{"formula": "Cd2HgPt3", "sg": "Cmcm", "case": "no spin", "xc": "DFT (r2SCAN)", "heat of formation [eV/atom]": -0.25}
{"formula": "LaHfFe2", "sg": "Pmmn", "xc": "DFT (r2SCAN)", "ρ_calc [g/cc]": 8.66, "decomposition energy (negative if stable) [meV/atom]": 354, "cohesive energy of the solid [eV/atom]": 4.74, "density of states at the Fermi level [per eV per atom]": 0.82}
{"formula": "Co3NiS4", "sg": "P-42m", "xc": "r2SCAN+rVV10", "heat of formation [eV/atom]": -0.37}
{"formula": "ReWC", "sg": "P63mc", "xc": "DFT (r2SCAN)", "heat of formation [eV/atom]": 0.01}
{"formula": "FeY", "sg": "R-3m", "xc": "DFT (r2SCAN)", "average volume per atom [A^3/atom]": 23.6}
{"formula": "IrNiBaKO6", "sg": "C2/m", "xc": "DFT (r2SCAN)", "average volume per atom [A^3/atom]": 13.4}
{"formula": "Al2Fe21B6", "sg": "Fm-3m", "xc": "DFT (r2SCAN)", "heat of formation [eV/atom]": -0.16}
{"formula": "TaSrSO7", "sg": "P-1", "xc": "DFT (r2SCAN)", "calculated minimum direct band gap [eV]": 1.15}
{"formula": "Ni9Hf2Ge", "sg": "R3m", "xc": "PBEsol+DMFT at 600 K with a fixed double counting, paramagnetic", "DMFT gap in the paramagnetic phase [eV]": 0.0, "ratio of the DMFT effective mass to the band mass": 1.37, "γ_DMFT per f.u. [mJ/(mol K²)]": 19.2, "maximum DMFT instantaneous local moment √⟨m_z²⟩ [Bohr magnetons]": 1.03, "maximum persistent local moment μ_loc (one Cartesian component, paramagnetic DMFT) [Bohr magnetons]": 0.16}
{"formula": "Ti3NbO8", "sg": "P2/m", "xc": "DFT (r2SCAN)", "remark": "the magnetic order is undecided", "net spin moment [μB/atom]": 0.04}
{"formula": "BaSb2O6", "sg": "P-31m", "xc": "DFT (r2SCAN)", "modulus of elasticity in shear [GPa]": 44, "elastic modulus [GPa]": 114}
{"formula": "V3Se5", "sg": "C2/c", "xc": "r2SCAN+rVV10", "ρ_calc [g/cc]": 5.66, "decomposition energy (negative if stable) [meV/atom]": 15, "cohesive energy of the solid [eV/atom]": 4.49, "density of states at the Fermi level [per eV per atom]": 0.24}
{"formula": "HfNiBeS4", "sg": "P3m1", "xc": "r2SCAN+rVV10", "heat of formation [eV/atom]": -1.23}
{"formula": "Pd13Co2Ti3Hf2", "sg": "P4/mmm", "xc": "DFT (r2SCAN)", "remark": "the magnetic order is undecided", "maximum local magnetic moment [Bohr magnetons]": 1.36, "magnetisation μ0M [T]": 0.05, "absolute value of the spin polarization at EF [%]": 66}
{"formula": "Al2CuLiS4", "sg": "I-4", "xc": "DFT (r2SCAN)", "net spin moment [μB/atom]": 0.00}
{"formula": "W2PdBeO8", "sg": "P42/m", "xc": "DFT (r2SCAN)", "heat of formation [eV/atom]": -2.03}
{"formula": "Sn2Pb", "sg": "C2/m", "case": "(112) facet", "xc": "DFT (r2SCAN)", "E_vac − EF [eV]": 3.91}
{"formula": "Si5O25P6", "sg": "R-3", "xc": "hybrid DFT (HSE06)", "calculated band gap [eV]": 7.85}
{"formula": "Mn4Fe3Ga2", "sg": "P-1", "xc": "DFT (r2SCAN)", "ρ_calc [g/cc]": 7.27, "decomposition energy (negative if stable) [meV/atom]": 83, "cohesive energy of the solid [eV/atom]": 3.68, "density of states at the Fermi level [per eV per atom]": 0.51}
{"formula": "InCuCa2", "sg": "Pnma", "xc": "DFT (r2SCAN)", "average volume per atom [A^3/atom]": 27.5}
{"formula": "Y2SbO5", "sg": "P-1", "xc": "r2SCAN+rVV10", "calculated band gap [eV]": 2.36}
{"formula": "Nb3Ge", "sg": "P42/n", "case": "no spin", "xc": "DFT (r2SCAN)", "average volume per atom [A^3/atom]": 17.5, "expt.": "Nb3Ge (Pm-3n): volume = 17.25 Å³/atom (diffraction)"}
{"formula": "LiCa2Mn2Si5O15H", "sg": "P-1", "xc": "r2SCAN+U", "heat of formation [eV/atom]": -2.92}
{"formula": "HgNbSe3", "sg": "P21", "xc": "r2SCAN+rVV10", "ρ_calc [g/cc]": 6.74, "decomposition energy (negative if stable) [meV/atom]": 54, "cohesive energy of the solid [eV/atom]": 3.78}